DFT results

DFT-r2SCAN predicts that CaRh2B2 (Fddd) has an atomic volume of 14 Å³/atom. When it is measured, the volume is 14.29 Å³/atom (diffraction).
rev-vdW-DF2 predicts that TaWSe3Te (P3m1, #156) has an atomic volume of 23 Å³/atom.
r2SCAN+SOC predicts that ZnZr3 (P63/mmc, #194) has an atomic volume of 21 Å³/atom.
rVV10 gives SnGe2Se6 (C2/m) an atomic volume of 25 Å³/atom.